Ba2ZrPbO6 [I4/m] (-0.8% biaxial strain in the (001) plane) was studied in GGA-PBEsol, where its electron effective mass equals 0.37 m₀.

Within PBE+D3, SnSiO₄ [Cmmm] (uniaxially strained by -1.6% along [100]) is found to have a volume per atom of 10.2 A^3/atom.

Mg₂CdWTe₆ [I4/m] was studied in LDA, where its electronic DOS in a window of about ±0.2 eV centered on the Fermi energy equals 0.693 states/eV per atom.

double perovskite BYNO (-0.75% (110) biaxial strain) was studied in GGA-PBE, where its volume per atom equals 15.2 A^3/atom. When unstrained Ba2YNbO6 (Fm-3m) is measured, the volume is 14.99 Å³/atom (diffraction).